First-principles data

| Crystal | Symmetry | Case | experiment | Theory | Remark | Result |
|---|---|---|---|---|---|---|
| rock-salt TiC | - | +1.6% (001) biaxial strain | - | PBE | - | density of states within about 0.2 eV of the Fermi level 0.149 states/eV per atom |
| matlockite-type BaFCl | No. 129 | - | - | r²SCAN | - | hole mass (harmonic mean over directions) 1.607 m_e |
| rock-salt BaS | Fm-3m | +2% biaxial strain in the (001) plane, other dimensions held | - | PBE+D3(BJ) | doubtful | mean electron mass 0.44 electron masses |
| hcp Y | No. 194 | - | - | r²SCAN | - | density of states within about 0.2 eV of the Fermi level 1.869 states/eV per atom; Drude plasma energy (mean over directions) 3.919 eV; Drude plasma energy (in the basal plane) 3.223 eV; Drude plasma energy (along c) 5.030 eV; resistivity times mean free path, ρλ (mean over directions) 10.77 10⁻¹⁶ Ω m²; resistivity times mean free path, ρλ (in the basal plane) 16.38 10⁻¹⁶ Ω m² |
| MoVC | No. 156 | keeping the TaVC lattice | unstrained MoVC (hexagonal): band gap 0 eV (a metal, no gap) | optB86b-vdW | - | theoretical band gap 0.00 eV |
| PbAg$_2$S$_2$ | No. 164 | - | - | PBE | doubtful: the gap is so narrow that the bands may be inverted | mean electron mass 0.14 electron masses |
| rock-salt CaS | No. 225 | - | volume 23.03 Å³/atom (diffraction) | revPBE | - | volume 24.0 Å³ per atom |
| TiSb$_2$ | No. 140 | +1.5% biaxial strain in (001), no Poisson relaxation | - | PET-OMat-S (machine-learned potential) | - | energy relative to the unstrained cell 5.487 meV/atom; mean in-plane stress, positive in tension 2.553 GPa |